First-principles data

At the r²SCAN+rVV10 level, YTeCl in C2/m shows a volume of 33 Å3/atom. According to HSE, CdSr2As2 in Cmc21 has a volume of 29 Å3/atom. In the lab, it shows a volume of 28.52 Å³/atom (150 K, diffraction).